We ran DFT (r2SCAN) on Sc₂NiZn in Cmmm and found that its density of states within about 0.4 eV of the Fermi energy is 0.633 states/eV per atom.

We ran DFT (r2SCAN) on Ca₂Mn₄PbGe₃ in Amm2 (remark: doubtful; without LO-TO splitting) and found that its highest-frequency Γ mode without LO–TO splitting is 238 cm-1.

When Ca₂Br₇Cl in P1 is calculated with DFT (r2SCAN), the relative permittivity εr (electronic contribution, averaged over directions) is 4.479 and the n_avg (long-wavelength limit, mean over directions) is 2.116.

We ran DFT (r2SCAN) on wurtzite-derived Mg₂PN₃ (-0.5% uniaxial strain along [001]) and found that its a-axis lattice constant is 9.733 Å, its b is 5.662 Å, its c-axis length is 4.684 Å, its ρ is 3.129 g cm⁻³, its average nearest-neighbour interatomic distance is 1.780 Å and its smallest first-neighbour distance of phosphorus is 1.618 Å. In the lab, Mg2PN3 (Cmc21) shows a = 9.759, b = 5.635, c = 4.743 Å (diffraction, on the paper's own axes).